Calculated properties

Ru-Cu-Al compound Ru₃Cu₄Al₃ (space group Pm, monoclinic)
functional: r2SCAN meta-GGA
formation energy from the elements: -0.20 eV atom⁻¹

MgAu (space group R-3m)
functional: MACE-MPA-0 (machine-learned potential)
cell volume per atom: 18.0 Å3/atom
experimental value: MgAu (Pm-3m): volume 17.48 Å³/atom (diffraction)

WNbS₂Se₂ (space group P3m1, trigonal), neutral S monovacancy (next to 3 W), 24-atom cell
functional: GFN1-xTB (tight binding)
mean density of states in a window of roughly ±0.4 eV centred on E_F: 0.553 states/eV per atom

hafnium zirconium selenide (Hf₃ZrSe₈) (space group P2/m, monoclinic), sheet, 2 layers
functional: HSE06 hybrid DFT
ionization energy: 5.95 eV

alpha-quartz silicon dioxide(0001) surface (space group P3₁21, trigonal), 5.5 Å film
functional: DFT (PBEsol)
electron affinity χ: 4.74 eV
experimental value: SiO2 (amorphous): electron affinity 0.9 eV (300 K, approximate)

Cu-Zn-Al compound CuZnAl₄ (space group I422, tetragonal)
functional: PET-OMAD-S (machine-learned potential)
elastic stiffness constant C44: 31.87 GPa

hafnium titanium silicide (Hf₄Ti₄Si₅) (space group Cmmm, orthorhombic)
functional: DFT (PBE)
a-axis length: 8.093 Å
b-axis length: 8.768 Å
c-axis lattice parameter: 6.758 Å

PbAl₂GeI₂ (space group P3m1, trigonal), sheet, 1 layer
functional: PBE+D3(BJ)
mean nearest-neighbor separation: 2.834 Å
separation of the outermost nuclei along the surface normal: 8.629 Å
a-axis length: 4.001 Å

rock-salt InP (space group Fm-3m), (001) surface, 8.3 Å film
functional: DFT (PBE)
specific surface energy: 0.40 J/m²
experimental value: InP (F-43m): surface energy 0.86 J/m² (single crystal, (110) face, indentation bend fracture)

In₂AsP(11-20) surface (space group P3m1, trigonal), 4.2 Å film
functional: MACE-MPA-0 (machine-learned potential)
specific surface energy: 0.41 J/m²

Mg₂SiGeO₆ (space group R3, rhombohedral)
functional: MS2
remark: doubtful: it includes the strain energy of another functional's geometry
formation energy from the elements: -2.39 eV atom⁻¹

Ge₃C(11-20) surface (space group P-6m2, hexagonal), 5.5 Å film
functional: r2SCAN meta-GGA
remark: doubtful: it includes the strain energy of another functional's geometry
specific surface energy: 0.36 J/m²